First-principles data

rutile germania [#136], biaxially strained by +2% in the (100) plane | DFT (PBEsol) | volume 9.6 Å³/atom [experiment: unstrained GeO2 (P42/mnm): volume = 9.22 Å³/atom (diffraction)]
calcium lanthanum niobium oxide (Ca2LaNbO6) [#225] | DFT (PBE) | computed lowest direct bandgap 2.972 eV